With r²SCAN, we obtain for L21 SnTiNi2 a permittivity at 633 nm (ε1) of 12 and a permittivity at 633 nm (ε2) of 16.
With r²SCAN, we obtain for ZnIn2Ga3 (space group Cm) a reflectance (450 nm) of 86 %, a reflectance (550 nm) of 86 %, a reflectance (633 nm) of 85 % and a reflectance (650 nm) of 85 %.
With r²SCAN, we obtain for MgCo3B2 (space group P6/mmm) a states at the Fermi level of 0.26 per eV per atom.
Calculations on rhombohedral BaCN2 with r²SCAN yield a bulk modulus of 40 GPa. Experimentally, BaCN2 (tetragonal, I4/mcm) has a bulk modulus of 69 GPa (powder, 300 K, high-pressure synchrotron X-ray diffraction in diamond anvil cell).
With r²SCAN, we obtain for AmAlBa2O5 (space group No. 4) an electron mass (along b) of 20 m_e and an electron mass (at 8° from [10−1]) of 31 m_e.
With r²SCAN shifted to the HSE06 gap, we obtain for CdRbCs2F5 (space group No. 71) a refractive index at 589 nm (along a) of 1.52, a refractive index at 589 nm (along b) of 1.51 and a refractive index at 589 nm (along c) of 1.52.
Calculations on Nb3PbS6 (space group No. 193) with HSE yield a calculated band gap of 0.00 eV.
Calculations on La2SiCl2 (space group No. 164) with r²SCAN+rVV10 yield a field gradient Vzz (La) of 4.78 ×10²¹ V/m², a field gradient's asymmetry (La) of 0.00, a quadrupole coupling size (La) of 23.8 MHz, a highest NQR line (La) of 5.10 MHz, a field gradient Vzz (Si) of -0.45 ×10²¹ V/m² and a field gradient's asymmetry (Si) of 0.00.
With r²SCAN+U+rVV10, we obtain for Tl2CuCdCl6 (space group I4/m) a sizes of spin moments (with spin-orbit coupling, Cu) of 0.58 μB.
With r²SCAN, we obtain for Au2Pd2Sr5 (space group No. 64) a resistivity times mean free path along worst axis of 35.2 ×10⁻¹⁶ Ω m².
Calculations on MnBaO2I (space group No. 63) with r²SCAN + SOC yield a magnetic anisotropy constant of 0.80 MJ/m³ and a magnetic anisotropy energy of 0.59 meV per magnetic atom.
Calculations on BiZn5 (space group No. 191) with r²SCAN yield an electrons per atom (filled shells, Zn 3d) of 10, a band centre from the Fermi level (filled shells, Zn 3d) of -8.02 eV, an electrons per atom (filled shells, Bi 6s) of 2.0, a band centre from the Fermi level (filled shells, Bi 6s) of -11.39 eV, an electrons per atom (filled shells, Bi 6p) of 3.9 and a band centre from the Fermi level (filled shells, Bi 6p) of -3.50 eV.